Calculated properties

compound & symmetry & system & functional & remark & result & experiment \\
\hline
hexagonal MoTe$_4$W & P-6m2 & V$_{Mo}^{0}$ center, -1.5% biaxial (0001) strain, 24-atom supercell, elemental reference states & rev-vdW-DF2 & - & energy of formation 3.0 eV & - \\
tetragonal AlCo$_2$Pt & I4/mmm & - & GGA-PBEsol & - & a 3.635 Å; lattice parameter c 7.431 Å; ρ$_{calc}$ 11.50 g/cc; ⟨d$_{NN}$⟩ 2.570 Å; shortest interatomic distance 2.570 Å & - \\
monoclinic Ge$_5$Si$_{11}$ & Pm & V$_{Ge}^{0}$ center (site 2 of 5), Ge-rich environment, 32 atoms per supercell & DFT-LDA & doubtful: it includes the strain energy of another functional's geometry & energy of formation 3.0 eV & - \\
monoclinic Al$_6$As$_3$P$_2$Sb & Cm & (010) surface plane, 18.2 Å slab & r²SCAN & - & VBM depth below vacuum 5.4 eV & - \\
AuGa & Pnma & Si substituting for Ga, 12.5% Si & GGA-PBE & - & average bond length at the dopant site (8 nearest neighbors) 2.749 Å; change in cell volume per atom -0.561 % & - \\
orthorhombic GeSi$_3$W$_2$ & Amm2 & (010) surface plane, 4.6 Å slab & PET-OMAD-S (machine-learned potential) & - & surface energy σ 2.1 J/m² & - \\
monoclinic MoS$_3$TeW & Pm & two-dimensional structure, 2 ML & r²SCAN+rVV10 & doubtful & VBM depth below vacuum 6.0 eV & - \\
rhombohedral S$_2$Ta & R-3m & two-dimensional structure, 4 ML & PBE+D3(BJ) & - & ⟨d$_{NN}$⟩ 2.468 Å; thickness between the outermost atoms 20.93 Å; average spacing between neighboring layers 5.945 Å & - \\
monoclinic AlGaO$_3$ & Cm & V$_{O}^{0}$ center (next to 3 Al), supercell of 30 atoms & HSE06+D3(BJ) & - & calculated width of the largest electronic gap close to E$_F$ 2.933 eV; calculated occupied-unoccupied gap 2.933 eV & AlGaO3 (alloy, R-3c): band gap = 6.45 eV (film, XPS energy-loss onset) \\
rhombohedral Mn$_2$STe & R3m & - & GGA-PBE & - & magnetic moment 2.4 Bohr magnetons per atom & - \\
orthorhombic CrH$_2$O$_2$ & Cmc2$_1$ & two-dimensional structure, 2 ML & vdW-DF-cx & not the ground state & magnetic moment 0.8 Bohr magnetons per atom & - \\
t-HfO$_2$ & - & (100) surface plane, 10.8 Å slab & GLLB-SC & - & calculated band-gap energy 6.9 eV & bulk HfO2 (amorphous): band gap = 5.7 eV (electron energy loss spectroscopy) \\
hexagonal Co$_3$Pd & P-6m2 & - & GGA-PBE & - & D(E) averaged from about 0.4 eV below to about 0.4 eV above E$_F$ 0.976 states/eV per atom; spin polarization near the Fermi level -62.23 %; largest on-site spin moment 1.740 μB & - \\
marcasite FeTe$_2$ & - & (010) surface plane, 9.2 Å slab & GGA-PBE & doubtful & vacuum work function 4.6 eV & - \\
hexagonal Br$_3$CsHg & P6$_3$/mmc & - & r²SCAN0 & - & calculated band-gap energy 3.7 eV & Br3CsHg (trigonal noncentrosymmetric, P32): band gap = 3.0 eV (powder, UV-vis diffuse reflectance) \\
orthorhombic Cu$_5$Pt & Cmmm & - & r²SCAN & - & calculated band-gap energy 0.0 eV & - \\
hcp Ag & P6$_3$/mmc & (0001) surface plane, 9.6 Å slab & GGA-PBE & - & surface energy σ 0.7 J/m² & Ag (Fm-3m): mean surface energy = 1.14 J/m² (crystal-vapor) \\
MoSi2-type Ti$_2$Zn & - & - & GGA-PBEsol & - & calculated band-gap energy 0.0 eV & - \\
SnSi3 & P3m1 & (11-20) surface, 4.0 Å film, hydrogen-capped & HSEsol & - & calculated band-gap energy 3.4 eV & - \\
orthorhombic CGeSi & Imm2 & (010) surface plane, 3.4 Å slab & GGA-PBEsol & - & vacuum work function 3.7 eV & - \\
orthorhombic Hf$_2$N$_3$Ti & Immm & - & GGA-PBEsol & - & a 3.127 Å; cell parameter along the b axis 4.411 Å; lattice parameter c 9.349 Å; ρ$_{calc}$ 11.51 g/cc; ⟨d$_{NN}$⟩ 2.193 Å; shortest interatomic distance 2.193 Å & - \\
FeAl & - & (110) film, about 8 Å thick & RPBE & - & vacuum work function 4.3 eV & - \\
BiSb$_5$Se$_9$ & - & two-dimensional structure & HSE06+D3(BJ) & - & VBM depth below vacuum 5.8 eV & - \\
monoclinic Ge$_5$STe$_4$ & Cm & - & GGA-PBEsol & - & shortest interatomic distance 2.485 Å & - \\